Calculated properties

With PBE+D3(BJ), we obtain for BiTaTe4 in P-6m2 an electronic density of states near the Fermi level (within about 0.2 eV) of 0.859 states/eV per atom.
Calculations on cubic BaZrO3 in Pm-3m (-1% biaxial strain in the (111) plane) with PBE yield a volume of 14.9 A^3/atom. In experiments on unstrained BaZrO3 (Pm-3m), the volume is 14.73 Å³/atom (diffraction).